[LDA] Ga3 In1 S4 (P3m1): cell volume per atom = 21 Å³ per atom
[MACE-MPA-0 (machine-learned potential)] As1 Cd2 H1 (R3m), under 2 GPa pressure: cell volume per atom = 21 Å³ per atom
[LDA] Nb1 Pt1 Se2 Te2 (P2/m) (remark: doubtful: it relaxed to a cell whose proportions differ from the given one's by over 8%): cell volume per atom = 23 Å³ per atom
[GFN1-xTB (tight binding)] fluorite-type CoSi2 (Fm-3m), at 3 GPa: cell volume per atom = 13 Å³ per atom [measured: CoSi2 (Fm-3m) at ambient pressure: volume = 12.87 Å³/atom (diffraction)]
[LDA] GaS (R-3m), -3% uniaxial strain along [1-100]: cell volume per atom = 21 Å³ per atom [measured: unstrained GaS (P63/mmc): volume = 21.57 Å³/atom (diffraction)]
[rVV10] GeSb2Te4 (R3m): cell volume per atom = 33 Å³ per atom
[SevenNet-l3i5 (machine-learned potential)] Ag1 Al3 Li2 O6 (C2/m): cell volume per atom = 10 Å³ per atom
[PBE] Si: cell volume per atom = 20 Å³ per atom [measured: volume = 20.02 Å³/atom (diffraction)]
[r2SCAN+D3(BJ)] As2 Pb1 Si1 (R3m), under 4.5 GPa pressure: cell volume per atom = 25 Å³ per atom
[PBEsol+D3(BJ)] In2AlSbAs2 (Imm2): cell volume per atom = 28 Å³ per atom
[PBEsol] Hf1 O6 Si2 (C222): cell volume per atom = 17 Å³ per atom
[PBEsol] cubic CsPbF₃: cell volume per atom = 22 Å³ per atom [measured: volume = 22.12 Å³/atom (diffraction)]
[PBEsol] Mg5 O7 Zn2 (C2/m), +4.5% uniaxial deformation along [010]: cell volume per atom = 10 Å³ per atom
[MACE-MPA-0 (machine-learned potential)] Ca1 Cd2 P2 (P3̄m1): cell volume per atom = 23 Å³ per atom [measured: volume = 22.28 Å³/atom (diffraction)]
[rVV10] FePd (P-6m2): cell volume per atom = 14 Å³ per atom
[PBE] A15 V₃Pt, ε_biax = +1.5% in the (110) plane: cell volume per atom = 14 Å³ per atom [measured: unstrained V3Pt (Pm-3n): volume = 13.89 Å³/atom (diffraction)]
[PBEsol] Hf1 O8 Zr3 (P4̄m2), -1% uniaxial deformation along [110]: cell volume per atom = 11 Å³ per atom
[PBEsol] La1 N1 Se2 Ti1 (I2₁2₁2₁): cell volume per atom = 19 Å³ per atom
[PBEsol] rock-salt LaSe (Fm3̄m): cell volume per atom = 27 Å³ per atom [measured: volume = 27.82 Å³/atom (diffraction)]
[PBE] As2 Ba1 Ga2 (P2₁/c): cell volume per atom = 27 Å³ per atom [measured: volume = 25.62 Å³/atom (200 K, diffraction)]
[r2SCAN] Hf2 Mo1 N4 W1 (C2/m): cell volume per atom = 11 Å³ per atom
[PBE+U] Bi2 Cs2 Fe2 O7 (P3̄m1): cell volume per atom = 23 Å³ per atom
[BLYP] W4Mo (C2/m): cell volume per atom = 17 Å³ per atom
[MACE-MPA-0 (machine-learned potential)] WNbCSi (R3m): cell volume per atom = 13 Å³ per atom